DFT results

Crystal  Symmetry  Case  Theory  Remark  Result  measured
hexagonal PtPd(11-20)  P-6m2, hexagonal  d_slab = 12.2 Å  DFT-LDA  -  work function φ 5.5 eV  -
tetragonal Y2Ni3ZnGa4  P-4m2, tetragonal  neutral Ni-on-Y antisite defect (Ni(Y)), 30-site supercell  HSE  -  density of states within about 0.4 eV of the Fermi energy 0.467 states/eV per atom  -
triclinic Ge6SSe2Te3  P1, triclinic  -  GGA-PBEsol  -  a-axis length 4.021 Å; lattice parameter b 6.956 Å; unit cell dimension c 10.88 Å  -
hexagonal Ag5Se  P-62m, hexagonal  S incorporated on the Se sublattice (S(Se)), 1-in-6 replacement  HSE  -  density of states within about 0.4 eV of the Fermi energy 0.176 states/eV per atom  -
rhombohedral KClF6  R-3, rhombohedral  -  GGA-PBEsol  -  elastic constant C13 8.54 GPa; elastic constant C33 40.72 GPa; elastic constant C44 6.79 GPa; Poisson's ratio (Voigt–Reuss–Hill average) 0.289; polycrystalline longitudinal sound velocity 3.058 km/s; isotropic aggregate V_S 1.665 km/s  -
hexagonal IrCu3  P63/mmc, hexagonal  neutral C interstitial (C(i)), 24-site supercell  r2SCAN+SOC  -  density of states within about 0.4 eV of the Fermi energy 0.662 states/eV per atom  -
tetragonal Sc4AgZn5  P4/mmm, tetragonal  -  HSE  doubtful: it includes the strain energy of another functional's geometry  ΔH_f -0.3 eV per atom  -
cubic Y6Pt13Ga4  Im-3m, cubic  -  HSE03  -  density of states within about 0.4 eV of the Fermi energy 0.307 states/eV per atom  -
rhombohedral Cs4AsI  R-3m, rhombohedral  neutral As vacancy (V(As)), 24-atom supercell, elemental reference states  DFT-LDA  doubtful: it includes the strain energy of another functional's geometry  defect formation enthalpy ΔH_f 2.7 eV  -
CaPt2Ga2  -  (100)-oriented slab, ≈8-Å-thick layer with the outermost Ca substituted by Sr, indices in the ordered crystal's lattice basis  HSE  -  computed band gap 0.0 eV  -
VPO5  -  atomically thin sheet  DFT-LDA  -  valence band maximum below the vacuum level 8.0 eV  -
tetragonal CaSc4Zn5(110)  P4/mmm, tetragonal  d_slab = 7.1 Å  GGA-PBEsol  -  specific surface energy 1.3 J m⁻²  -
cubic Rb2AgRhCl6(110)  Fm-3m, cubic  d_slab = 7.0 Å  HSE12s  -  computed E_g (direct) 2.794 eV  -
orthorhombic TiMo3Se6Te2  Imm2, orthorhombic  As incorporated on the Se sublattice (As(Se)) (next to 3 Mo), 1-in-12 replacement  SevenNet-0 (machine-learned potential)  doubtful: it includes the strain energy of another functional's geometry  substitution energy 0.9 eV  -
tetragonal Ag2Cu7(110)  I4/mmm, tetragonal  d_slab = 3.9 Å  r2SCAN+SOC  doubtful  density of states within about 0.2 eV of the Fermi energy 0.302 states/eV per atom  -
Ag5Al3  -  (100)-oriented slab, t_film ≈ 9 Å, surface ∥ parent {103}_tet, Pd replacing the outermost Ag  rMS-RPBEl  doubtful  density of states within about 0.2 eV of the Fermi energy 0.370 states/eV per atom  -
hexagonal NiCl2  P63mc, hexagonal  -  PBEsol+DMFT  -  highest long-lived on-site d-electron moment in the paramagnetic (PM) phase 1.870 μB; largest instantaneous d-electron local moment 1.905 μB  -
monoclinic NaSO2(001)  P2/c, monoclinic  d_slab = 14.4 Å  MACE-MPA-0 (machine-learned potential)  -  specific surface energy 0.3 J m⁻²  -
orthorhombic ordered Zr1.5Ti1.5Au  Pmm2, orthorhombic  neutral Au vacancy (V(Au)) (site 2 of 2), 32-site supercell  r²SCAN  -  mean radial shift ⟨Δr⟩ of the defect's first neighbours (negative if inward) 0.026 Å; largest host-atom relaxation distance 0.184 Å  -
trigonal KLiHgF6(11-20)  P312, trigonal  d_slab = 8.1 Å  HSE  doubtful: the cells may differ in a second way, such as a distortion that only some of them made, so their differences needn't come from the stated change  computed E_g (direct) 0.695 eV  -
TiCu3  Pmmn  (100) surface, 6.4 Å film  r²SCAN  -  computed band gap 0.0 eV  -
TiNi2Cu  Pmmn  -  r²SCAN  -  a-axis length 4.191 Å; lattice parameter b 5.136 Å; unit cell dimension c 4.384 Å; ρ 8.054 g/cm3; mean nearest-neighbor separation 2.487 Å; minimum interatomic distance 2.475 Å  a = 5.067, b = 4.216, c = 4.495 Å (on the paper's own axes)
monoclinic Hf2Zr2Al2C5  Cm, monoclinic  Fe incorporated on the Al sublattice (Fe(Al)) (4-fold site), 1-in-6 replacement  HSE03  -  density of states within about 0.4 eV of the Fermi energy 0.248 states/eV per atom  -
orthorhombic ordered Hf0.125Ti0.875N  Cmmm, orthorhombic  neutral native N interstitial (N(i)), 32-site supercell  GGA-PBEsol  -  density of states within about 0.4 eV of the Fermi energy 0.377 states/eV per atom  -